ordered Mg₀.₂Cd₀.₆Zn₀.₂Te (R3m), (112̄0) slab, 9.0 Å film
functional: PBEsol+D3(BJ)
ionisation energy: 5.4 eV

SrZnPF (P4/nmm)
functional: DFT-PBE
a-axis lattice constant: 4.045 Å
cell length c: 9.072 Å
calculated density: 4.541 g/cc
mean nearest-neighbour distance: 2.493 Å
minimum nearest-neighbour distance: 2.486 Å
lab value: a = 4.032 Å

ordered Mg₀.₅Zn₀.₅O (R3̄m), (112̄0) slab, 9.1 Å film
functional: rSCAN
calculated lowest direct bandgap: 1.543 eV
lab value: Mg0.5Zn0.5O (alloy, P63mc): band gap 4.5 eV (film)

barium peroxide (Pnma), neutral oxygen vacancy (site 2 of 2), 24-atom cell
functional: DFT-r2SCAN
mean outward relaxation of the nearest neighbours around the defect: -0.293 Å
largest displacement magnitude among host-lattice atoms: 0.303 Å

zinc germanium nitride (R3m), (112̄0) slab, 8.1 Å film
functional: vdW-DF2
ionisation energy: 5.8 eV

ordered Hf₀.₅Zr₀.₅ (P6̄m2), molybdenum at the zirconium position, 1 in 18
functional: DFT-PBE
substitution energy E_sub: 1.1 eV

BaSrCuO₃ (Pmmn)
functional: vdW-DF2
remark: doubtful
net magnetic moment μ: 0.0 Bohr magnetons per atom

tungsten sulfoselenide (P3̄m1), atomically thin sheet, 2 layers
functional: LAK
EA: 4.2 eV

ordered Ge₀.₅Si₀.₅O₂ (P2₁/c), (0 0 1) slab, 9.4 Å film
functional: PBE+D3(BJ)
ionisation energy: 7.2 eV

TlI (I4/mmm), neutral Tl interstitial, under +1% of biaxial strain in the (001) plane, 32-atom cell
functional: DFT-HSE06
calculated largest energy gap near the Fermi level: 2.412 eV
calculated HOMO-LUMO gap: 0.000 eV
maximum spin magnetic moment on a single atom: 0.091 Bohr magnetons
lab value: undoped TlI (Cmcm): band gap 2.79 eV

ZnSiS3 (Cc)
functional: DFT-PBEsol
a-axis lattice constant: 6.188 Å
b-axis length: 11.11 Å
cell length c: 6.053 Å
calculated density: 3.104 g/cc
mean nearest-neighbour distance: 2.138 Å
angle between the a and c axes of the conventional cell: 102.8 degrees

monoclinic indium monoselenide (C2/m), atomically thin sheet, 4 layers
functional: PBE+D3
mh* (harmonic average over directions): 0.925 m0

PtNi₃ (C2/c)
functional: DFT-PBE
a-axis lattice constant: 5.158 Å
b-axis length: 10.34 Å
cell length c: 4.467 Å
calculated density: 12.60 g/cc
mean nearest-neighbour distance: 2.518 Å
angle between the a and c axes of the conventional cell: 124.8 degrees

L10 PtZn (P4/mmm), (1 1 0) slab, 6.1 Å film
functional: DFT-PBE
remark: doubtful
DOS within ~0.2 eV of EF: 0.349 states/eV per atom

Si₂GeC (P3m1)
functional: DFT-PBE
cell volume per atom: 15 Å^3/atom

GaAlO₃ (R3c)
functional: PBE+D3(BJ)
cell volume per atom: 9 Å^3/atom

rutile vanadium dioxide (P4₂/mnm), (0 0 1) slab, 7.1 Å film
functional: DFT-PBE
work function: 4.8 eV
lab value: VO2 (P21/c): work function 4.81 eV

CsKH₆SnO₆ (R3)
functional: DFT (LDA)
remark: doubtful: it includes the strain energy of another functional's geometry
formation enthalpy: -1.6 eV atom⁻¹

SnSeS (Imma), (110) surface, 5.3 Å film
functional: revPBE+D3(BJ)
EA: 4.4 eV

ZrTi4N5 (I4/m), (001) surface, 8.7 Å film
functional: DFT-PBE
work function: 2.7 eV

ordered HfSn₀.₅Si₀.₅O₄ (I4̄m2)
functional: DFT-PBE
remark: doubtful
mh* (harmonic average over directions): 3.907 m0

Ga₅AlAs₆ (P3m1), iron at the gallium position (site 3 of 5), 1 in 15
functional: PET-OMat-S (machine-learned potential)
substitution energy E_sub: 1.8 eV

La₂FeAlO₆ (R3̄)
functional: PBEsol+U
maximum spin magnetic moment on a single atom: 4.196 Bohr magnetons

In₁₁SiGa₄Te₄Se₁₂ (P3m1)
functional: r2SCAN+D4
calculated largest energy gap near the Fermi level: 0.400 eV
calculated HOMO-LUMO gap: 0.000 eV